Computed values

SnGeCSi₅ (space group No. 16) (-1.5% axial strain in the [001] direction) was studied in r2SCAN meta-GGA, where its a equals 5.290 Å, its unit-cell parameter b equals 5.378 Å, its c lattice constant equals 5.303 Å, its crystal density equals 3.784 g/cm3, its mean NN distance equals 2.170 Å and its shortest Si–neighbor distance in the first coordination shell equals 2.023 Å.
tungsten diselenide (space group No. 187) (+1.8% [112̄0]/[11̄00] shear strain) was studied in r2SCAN+rVV10, where its calculated direct band gap equals 1.622 eV. In the lab, WSe2 (P63/mmc) shows a smallest direct gap of 1.69 eV (as the energy of the A exciton, extrapolated to 0 K, by reflectance contrast spectroscopy, on a flake 20 nm thick).